First-principles data

Formula  Symmetry  Theory  Remark  Formation energy [eV atom⁻¹]  experimental value
Ge₁₁Si  Cm  GGA-PBE  doubtful: it includes the strain energy of another functional's geometry  0.02  -
ZrTi₃NbN₅  I4mm  PET-OMat-S (machine-learned potential)  -  -1.58  -
FeNiZnSn  P4mm  GGA-PBEsol  doubtful: it includes the strain energy of another functional's geometry  0.07  -
TiSi₂N₄  I4̄2d  PET-MAD-S 1.6 (machine-learned potential)  -  -1.28  -
CdTe  P6₃/mmc  GGA-PBE  -  -0.25  CdTe (F-43m): formation enthalpy = -102 kJ/mol (298 K)
Ir₃Ru₂PtSi₃  Amm2  GGA-PBEsol  -  -0.37  -
TiMoRu2  P4/mmm  GGA-PBE  -  -0.27  -
YScN₂  P4/mmm  WC  -  -1.91  -
Ni₃CdGe₄S₈  Pm  GGA-PBE  -  -0.20  -
KCuCoF5  Imma  PBE+U  -  -2.36  -
W₂Si₃C₅  R3m  SCAN  doubtful: it includes the strain energy of another functional's geometry  0.11  -
Ag₅FI₄  I4/mmm  GGA-PBEsol  -  -0.35  -
CoAgSi₂  Pmn2₁  r²SCAN  doubtful: it includes the strain energy of another functional's geometry  0.17  -
GeVCSn  R3m  LDA  -  0.48  -
InAlSb2  R-3m  WC  doubtful: it includes the strain energy of another functional's geometry  0.01  -
low cristobalite (SiO₂)  -  GGA-PBEsol  -  -2.91  formation enthalpy = -908.3 kJ/mol (298 K)